DFT results

Q: What does SCAN give for GaSc$_{5}$N$_{6}$ (P$\bar{6}$m2)?
A: The calculated band gap is 1.4 eV.

Q: What does rVV10 give for Al$_{3}$B$_{4}$N$_{7}$ (Cm) (at 4 GPa)?
A: The calculated band gap is 2.7 eV.

Task: estimate the PW91 result for La2HgPbSi2 (Imm2).
Answer: calculated band gap 0.0 eV

Task: estimate the HSE06 result for cubic diamond (carbon) (at 1.5 GPa).
Answer: calculated band gap 5.6 eV
In the lab, C (diamond, Fd-3m) at ambient pressure shows a band gap of 5.4 eV (0 K).

Task: estimate the HSEsol result for a two-dimensional crystal of HSnPS$_{3}$.
Answer: calculated band gap 2.8 eV

Q: What does PBE give for Mo$_{3}$Fe$_{3}$Al$_{2}$C$_{2}$ (P$\bar{4}$m2)?
A: The calculated band gap is 0.0 eV.

Q: What does SCAN give for ZrPbSi$_{2}$O$_{8}$ (Pmmm) (at 10 GPa)?
A: The calculated band gap is 1.0 eV.

Task: estimate the HSE06 result for Rb$_{2}$Ni$_{3}$S$_{4}$ (Fmmm) (uniaxial [010] strain of -0.75%).
Answer: calculated band gap 2.3 eV

Task: estimate the r2SCAN+D3(BJ)-ATM result for InGaS2 (P-6m2).
Answer: calculated band gap 1.6 eV

Task: estimate the HSE06 result for a sheet of VSnS4 (-2% biaxial strain in its plane).
Answer: calculated band gap 0.0 eV

Task: estimate the HSE03 result for orthorhombic GeS (Pnma).
Answer: calculated band gap 1.5 eV
When it is measured, the band gap is 1.7 eV (approximate value).

Task: estimate the PBE result for MgFeO$_{3}$ (R$\bar{3}$) (-2% biaxial strain parallel to (0001)).
Answer: calculated band gap 0.0 eV

Q: What does PBEsol give for calcite lutetium orthoborate?
A: The calculated band gap is 5.0 eV.

Task: estimate the PBE result for InAl$_{6}$Sb$_{7}$ (R3m) (in the unit cell of InGa$_{6}$Sb$_{7}$).
Answer: calculated band gap 0.7 eV

Task: estimate the HSE06 result for AlBN$_{2}$ (P$\bar{6}$m2).
Answer: calculated band gap 3.8 eV

Task: estimate the HSE06@PBE result for KLiAgI$_{3}$ (Pmm2).
Answer: calculated band gap 3.6 eV

Task: estimate the PBEsol result for MnCoNi$_{6}$ (R$\bar{3}$m).
Answer: calculated band gap 0.0 eV

Task: estimate the PBE result for CdZn3STe3 (Pmm2).
Answer: calculated band gap 0.5 eV

Q: What does LDA give for ReLi2Cl6 (R-3) (remark: not the ground state)?
A: The calculated band gap is 0.4 eV.

Task: estimate the PBEsol result for a two-dimensional crystal of MoW$_{2}$S$_{3}$Se$_{3}$.
Answer: calculated band gap 1.7 eV

Q: What does PBE give for PbSb2O6 (P-31m) (at 3 GPa)?
A: The calculated band gap is 1.9 eV.
In experiments on PbSb2O6 (P-31m) at ambient pressure, the band gap is 3.54 eV (powder, UV-vis diffuse reflectance).

Task: estimate the r2SCAN result for ordered In$_{0.125}$Ga$_{0.5}$Al$_{0.375}$N (Cm) (+3% [001] uniaxial strain, lateral dimensions fixed).
Answer: calculated band gap 1.9 eV

Task: estimate the HSE06@PBE result for cubic potassium metatantalate.
Answer: calculated band gap 3.9 eV
In experiments on KTaO3 (Pm-3m), the band gap is 3.5 eV (powder, diffuse reflectance).

Q: What does r2SCAN give for PdAuBi8 (C222) (-3% biaxial strain in the (100) plane)?
A: The calculated band gap is 0.0 eV.